FeB-type hafnium monosilicide in Pnma, #62; rSCAN; calculated band gap 0.00 eV
VGeSe4 in P-3m1, 2 + 2 superlattice; PBE+D3(BJ) (remark: doubtful: the average over energy may be far from the value at the Fermi level itself, and can even change the other way); D(E) averaged from about 0.4 eV below to about 0.4 eV above EF 0.507 states/eV per atom
Ti2AlC MAX phase; GGA-PBE; ρ_calc 3.999 g/cc; average nearest-neighbor distance 2.305 angstrom; cell length a 3.067 angstrom; unit-cell edge length c 13.74 angstrom; mean C–neighbor distance (6 nearest neighbors) 2.109 angstrom [lab value: density = 4.1 g/cm³ (211 MAX phase), a = 3.04 Å (Cr2AlC type)]
ordered In0.25Ga0.25Al0.5As0.75Sb0.25 in P2_1, #4, (2+2) SL; PET-MAD-S 1.6 (machine-learned potential); enthalpy of formation -0.42 eV atom⁻¹
Zn2PI, 2D slab; PBE+D3(BJ); enthalpy of formation -0.28 eV atom⁻¹
molybdenum(IV) telluride, 2D slab; rev-vdW-DF2; CBM depth below vacuum 4.00 eV
AlAg in P4/nmm, #129, (2+2) SL; EAM (force field); average volume per atom 16.7 A^3/atom [lab value: AlAg (R-3m): volume = 17.18 Å³/atom (diffraction)]
germanium carbide, 2D slab, bilayer, 180° twist, C above a hollow site; GFN1-xTB (tight binding); bilayer binding energy 0.170 J/m²
Pb2MnSe2Te in P3m1; PET-OMat-S (machine-learned potential); bulk modulus B 43 GPa
CuAu-ordered GaP0.5As0.5; PBEsol+D3(BJ); bulk modulus B 78 GPa
Al2AsBi in P-4m2, #115; MACE-MPA-0 (machine-learned potential); C44 27.36 GPa; ω_max(Γ) of the simulation cell 306.1 cm⁻¹; ν_VRH 0.324; longitudinal sound velocity vl (polycrystalline) 3.943 km s⁻¹; shear sound speed (polycrystalline) 2.014 km s⁻¹; θD from elastic constants 221.6 K
InGaSb2 in P3m1; GGA-PBE; cell length a 4.533 angstrom; unit-cell edge length c 7.476 angstrom; ρ_calc 5.343 g/cc; average nearest-neighbor distance 2.745 angstrom; mean In–neighbor distance (4 nearest neighbors) 2.835 angstrom
CsSnBr2Cl in P4/mmm, #123; r²SCAN; enthalpy of formation -1.51 eV atom⁻¹
Pd2PbGe in Pmn2_1, #31; PET-OMat-S (machine-learned potential); enthalpy of formation -0.35 eV atom⁻¹
MoSSe, 2D slab, untwisted bilayer, S facing a hollow of the other layer; PBE+D3(BJ); bilayer binding energy 0.516 J/m²
HfVCN in P4/mmm, #123; PET-OMat-S (machine-learned potential); bulk modulus B 253 GPa